DFT results

1. triclinic La₃CI₅ in No. 2: HSE06@PBE theoretical bandgap 0.5 eV
2. γ-Ge₃N₄ in No. 227, under biaxial strain of +1.5% in the (001) plane: r²SCAN0 theoretical bandgap 4.2 eV
3. trigonal VWS₂Se₂ in No. 156: rev-vdW-DF2 theoretical bandgap 0.0 eV
4. tetragonal Mo₂BC in No. 119, under biaxial strain of +2% in the (001) plane: optB86b-vdW theoretical bandgap 0.0 eV [observed: unstrained Mo2BC (Cmcm): band gap = 0 eV (a metal, no gap)]
5. LaYGeI₂, sheet: DFT (PBE) theoretical bandgap 0.3 eV
6. cubic Cs₂MoTlF₆ in No. 225: hybrid DFT (HSE06) theoretical bandgap 3.7 eV
7. monoclinic CaPbZrTiO₆ in No. 6, biaxially strained by +3% in the (010) plane, cell otherwise fixed: optB88-vdW+U theoretical bandgap 3.3 eV
8. cubic NaBiF₆ in No. 225: rev-vdW-DF2 theoretical bandgap 2.2 eV
9. tetragonal InSi₂NbO₈ in No. 119: LAK theoretical bandgap 3.5 eV
10. antiperovskite Ca3SnO in Pm-3m, +1.5% biaxial strain in the (001) plane, other dimensions held: DFT (PBE) theoretical bandgap 0.0 eV
11. RbAu3Se2 in P-3m1: DFT (PBE) theoretical bandgap 1.7 eV
12. monoclinic GaAl₃As₄ in No. 10, under biaxial strain of +2% in the (100) plane: DFT (r2SCAN) theoretical bandgap 0.0 eV [observed: unstrained Ga0.25Al0.75As (alloy, F-43m): band gap = 2.0 eV (300 K, indirect, Schottky barrier photoresponse)]
13. cubic AlCo in No. 221, fixed HfCo cell: DFT (r2SCAN) theoretical bandgap 0.0 eV
14. trigonal LaLuO₃ in No. 156, under biaxial strain of +1% in the (0001) plane: PBE+D3(BJ) theoretical bandgap 3.7 eV [observed: LaLuO3 (Pnma): optical gap = 5.6 eV (at an unstated temperature, on a single crystal)]
15. ZrSSe, sheet: HSE03 theoretical bandgap 1.1 eV
16. tetragonal BaNi₂As₂ in No. 139: DFT (LDA) theoretical bandgap 0.0 eV [observed: band gap = 0 eV (metallic, no gap)]
17. hexagonal MoSSe in No. 186: rev-vdW-DF2 theoretical bandgap 0.8 eV [observed: MoSSe (Janus 1H monolayer, P3m1): optical gap = 1.75 eV (monolayer, 77 K, photoluminescence)]
18. RuIrGeSi in P4mm, +0.5% biaxial strain in the (001) plane: DFT (LDA) theoretical bandgap 0.0 eV
19. rhombohedral AuPd₄ in No. 166: DFT (PBEsol) theoretical bandgap 0.0 eV
20. monoclinic SiGe in No. 8, +0.75% [001]/[010] shear strain: HSE06@PBE theoretical bandgap 1.0 eV [observed: Si0.5Ge0.5 (alloy, amorphous): optical gap = 1.45 eV (film, hydrogenated a-Si,Ge:H, about 50 at.% Ge, glow discharge, Tauc plot)]
21. GaVO4 in Cmmm: DFT (PBE) theoretical bandgap 0.5 eV
22. FeS, sheet, +0.75% uniaxial strain in its plane, at right angles to a shortest lattice vector: DFT (r2SCAN) theoretical bandgap 0.0 eV
23. gray selenium (Se), uniaxial strain ∥ [0001]: +2%, transverse dimensions constant: PBEsol+D3(BJ) theoretical bandgap 0.2 eV [observed: unstrained Se (hexagonal, P3121): band gap = 1.74 eV (300 K)]
24. Pb2ZrTiO6 in P4mm: hybrid DFT (HSE06) theoretical bandgap 3.7 eV
25. InSb₃Se₃Te₃, sheet: HSE06@PBE theoretical bandgap 0.9 eV
26. Al4PAs2Sb in Pm, -1.5% biaxial strain in the (010) plane: MS2 theoretical bandgap 1.2 eV
27. monoclinic Ge₂Sb₂S₅ in No. 8, uniaxial strain ∥ [001]: +1.6%, transverse dimensions constant: DFT (r2SCAN) (remark: doubtful: the cells may differ in a second way, such as a distortion that only some of them made, so their differences needn't come from the stated change) theoretical bandgap 0.5 eV
28. VNb3N4 in R-3m: DFT (PBE) theoretical bandgap 0.0 eV
29. monoclinic InGaO₃ in No. 8: HSE06@PBE theoretical bandgap 3.1 eV [observed: InGaO3 (β-Ga2O3 type, C2/m): band gap = 3.3 eV (approximate)]
30. W4Se3Te5 in Pm, +1% biaxial strain in the (001) plane: PBE+D3(BJ) theoretical bandgap 0.0 eV
31. HfS₂, sheet: DFT (PBEsol) theoretical bandgap 1.1 eV
32. tetragonal HfZrO₄ in No. 123: DFT (LDA) theoretical bandgap 3.1 eV